Computed values

When SiGe in P3m1 is calculated with r2SCAN meta-GGA, the elastic stiffness c33 is 204.9 GPa, the elastic stiffness c44 is 50.16 GPa, the Poisson's ratio (Voigt–Reuss–Hill average) is 0.202, the Vickers hardness (empirical model) is 9.547 GPa, the polycrystalline longitudinal elastic wave velocity vl is 6.568 km s⁻¹ and the aggregate shear-wave velocity VS is 4.013 km s⁻¹.
We ran rev-vdW-DF2 on ScNbN2Cl2 in P-6m2 and found that its elastic stiffness c33 is 39.69 GPa and its elastic stiffness c44 is 14.09 GPa.
When rhombohedral GeTe is calculated with DFT-LDA, the elastic stiffness c33 is 63.05 GPa, the elastic stiffness c44 is 43.21 GPa, the Poisson's ratio (Voigt–Reuss–Hill average) is 0.209, the polycrystalline longitudinal elastic wave velocity vl is 3.858 km s⁻¹, the aggregate shear-wave velocity VS is 2.341 km s⁻¹ and the elastic Debye temperature θD is 259.7 K. In experiments on it, the Poisson's ratio is 0.27 (resonant ultrasound spectroscopy at room temperature), the longitudinal speed of sound is 3437 m/s, the transverse speed of sound is 1.8 km/s (polycrystal, resonant ultrasound spectroscopy) and the Debye temperature is 166 K (calorimetric, from liquid-helium-range heat capacity).
When hexagonal BaI2 is calculated with DFT (PBEsol), the elastic stiffness c33 is 32.52 GPa and the elastic stiffness c44 is 13.90 GPa.
When NaBiTi2O6 (sodium bismuth titanium oxide) in No. 99 is calculated with DFT (PBE), the elastic stiffness c33 is 47.50 GPa, the elastic stiffness c44 is 6.41 GPa and the Poisson's ratio (Voigt–Reuss–Hill average) is 0.345.
When rutile SnO2 in P42/mnm is calculated with r2SCAN+D3(BJ)-ATM, the elastic stiffness c33 is 442.4 GPa, the elastic stiffness c44 is 100.4 GPa, the Poisson's ratio (Voigt–Reuss–Hill average) is 0.298, the polycrystalline longitudinal elastic wave velocity vl is 7.027 km s⁻¹, the aggregate shear-wave velocity VS is 3.770 km s⁻¹ and the elastic Debye temperature θD is 547.1 K. As measured, SnO2 (P42/mnm) has a C33 of 449.6 GPa (cassiterite (rutile structure), 298 K), a C44 of 103.1 GPa (single crystal, 300 K), a Poisson's ratio of 0.29 (298 K), a longitudinal speed of sound of 7.02 km/s (rutile), a transverse speed of sound of 3.84 km/s (rutile) and a Debye temperature of 570 K.
When Sr5Zn4Al intermetallic in No. 123 is calculated with DFT (PBEsol), the elastic stiffness c33 is 56.53 GPa and the elastic stiffness c44 is 28.04 GPa.
When CdS (cadmium sulfide) in No. 186 (cell parameters taken from CdSe) is calculated with AM05, the elastic stiffness c33 is 58.23 GPa, the elastic stiffness c44 is 16.84 GPa, the Poisson's ratio (Voigt–Reuss–Hill average) is 0.226, the polycrystalline longitudinal elastic wave velocity vl is 3.603 km s⁻¹, the aggregate shear-wave velocity VS is 2.143 km s⁻¹ and the elastic Debye temperature θD is 229.8 K. In the lab, unstrained CdS (P63mc) shows a C33 of 93.97 GPa (quoted from Bolef et al.), a C44 of 15 GPa, a Poisson's ratio of 0.38, a longitudinal speed of sound of 4.5 km/s (single crystal, 300 K, piezoelectrically active mode), a transverse speed of sound of 1.79 km/s and a Debye temperature of 219 K.
We ran PBE+D3 on wurtzite ZnS in P63mc and found that its elastic stiffness c33 is 151.1 GPa and its elastic stiffness c44 is 28.39 GPa. When it is measured, the C33 is 140 GPa (single crystal, ultrasonic) and the C44 is 28.6 GPa.
We ran r2SCAN meta-GGA on Ge4Si in No. 166 and found that its elastic stiffness c33 is 171.5 GPa, its elastic stiffness c44 is 53.01 GPa, its Poisson's ratio (Voigt–Reuss–Hill average) is 0.195, its Vickers hardness (empirical model) is 8.880 GPa, its polycrystalline longitudinal elastic wave velocity vl is 5.704 km s⁻¹ and its aggregate shear-wave velocity VS is 3.513 km s⁻¹.
We ran DFT (PBE) on InGaN2 (indium gallium nitride) in No. 123 (cell parameters taken from InScN2) and found that its elastic stiffness c33 is 175.3 GPa and its elastic stiffness c44 is 122.8 GPa.
We ran DFT-LDA on B2NP in No. 156 and found that its elastic stiffness c33 is 684.1 GPa and its elastic stiffness c44 is 177.6 GPa.